Computed values

## Mg$_{2}$ZnO$_{3}$ in Immm, (010) surface plane, 8.6-Å-thick slab
DFT-HSE06 results
theoretical VBM–CBM gap: 3.94 eV

## cubic perovskite rubidium zinc fluoride in Pm$\bar{3}$m
DFT-PBE results
mean atomic volume: 14.7 Å3/atom
experimental value: RbZnF3 (P63/mmc): volume 14.50 Å³/atom (diffraction)

## ScInN2 in Pmmn
DFT-PBE results
bulk modulus K: 177 GPa

## Pt$_{2}$Co$_{3}$Ni$_{3}$ in C2/m
DFT (LDA) results
remark: doubtful: it includes the strain energy of another functional's geometry
formation energy from the elements: 0.02 eV/atom

## ordered Sb$_{2}$Se$_{1.5}$Te$_{1.5}$ in C2/m, (010) surface plane, 4.1-Å-thick slab
PBEsol+D3(BJ) results
electron affinity: 3.75 eV

## W2SSe3 in P3m1, neutral Se-on-S antisite, 24-atom cell
PBE+D3(BJ) results
average outward breathing displacement of the defect's nearest neighbours: 0.028 Å
maximum host-atom displacement: 0.028 Å

## cubic gallium phosphide, (110) surface plane, 9.6-Å-thick slab
RPBE results
specific surface energy: 0.63 J/m²
experimental value: surface energy 1.9 J/m² (zinc-blende, (110) face)

## Ni$_{3}$Cd$_{2}$Sn$_{2}$ in C2/m, (110) surface plane, 11.6-Å-thick slab
DFT-PBE results
specific surface energy: 1.01 J/m²

## ScSbSe$_{2}$Te in R3m, nanosheet, 1-layer slab
PBE+D3(BJ) results
cleavage energy E$_{cl}$: 0.56 J/m²

## ordered Si$_{0.875}$Ge$_{0.125}$ in P$\bar{4}$3m
DFT-PBEsol results
mean atomic volume: 20.4 Å3/atom

## InGaS$_{3}$ in C2/m, (100) surface plane, 8.0-Å-thick slab
DFT (LDA) results
electron affinity: 5.42 eV

## ordered LiCl$_{0.5}$Br$_{0.5}$ in P4/mmm, (110) surface plane, 10.7-Å-thick slab
DFT-PBE results
electron affinity: 1.57 eV

## ScRuP in P$\bar{6}$2m, neutral vacant Sc site, 27-atom simulation cell, with respect to the elemental phases
DFT-PBE results
remark: doubtful: it includes the strain energy of another functional's geometry
E$_{form}$: 3.32 eV

## Ga$_{2}$AlBN$_{2}$P$_{2}$ in Pm
PET-OMat-S (machine-learned potential) results
speed of sound (longitudinal, polycrystalline): 7.569 km/s
transverse acoustic velocity v$_{T}$ in polycrystalline form: 4.469 km/s
θ$_{D}$ from the mean sound velocity: 614.5 K

## W$_{3}$Mo$_{4}$ in C2/m, (001) surface plane, 5.2-Å-thick slab
DFT-PBE results
specific surface energy: 3.19 J/m²

## Pd$_{4}$Co$_{2}$Si$_{3}$ in Amm2, (010) surface plane, 20.6-Å-thick slab
DFT-PBEsol results
electron work function: 4.87 eV

## TiNbCo$_{4}$ in F$\bar{4}$3m, neutral vacant Ti site, 24-atom simulation cell, with respect to the elemental phases
DFT-PBEsol results
E$_{form}$: 2.97 eV

## ReSSe in P-3m1, sheet, 1 layer
r²SCAN+rVV10 results
remark: doubtful: it includes the strain energy of another functional's geometry
formation energy from the elements: -0.17 eV/atom

## NiIn$_{4}$ in Ccce
DFT-PBEsol results
DOS near E$_{F}$ (about ±0.2 eV): 0.496 states/eV per atom

## akimotoite (MgSiO3) in R-3
DFT (LDA) results
electron band mass: 0.41 mₑ

## As$_{4}$P in Cm, Si-on-As substitution (site 3 of 8), on 1 of 24 sublattice sites
PBEsol+D3(BJ) results
DOS near E$_{F}$ (about ±0.4 eV): 0.167 states/eV per atom

## LaLuN$_{2}$ in P4/mmm
PET-OMat-S+D3(BJ) (machine-learned potential) results
mean atomic volume: 15.8 Å3/atom

## ordered Ba$_{0.5}$Sr$_{0.5}$O, thin film exposing the (11$\bar{2}$0) face, t$_{film}$ ≈ 8 Å, surface ∥ parent {110}_cubic, outermost Ba → Ca
DFT-PBE results
electron affinity: 1.47 eV

## 1T-chromium ditelluride, nanosheet, 2 monolayers
rev-vdW-DF2 results
total magnetic moment per atom: 0.81 Bohr magnetons per atom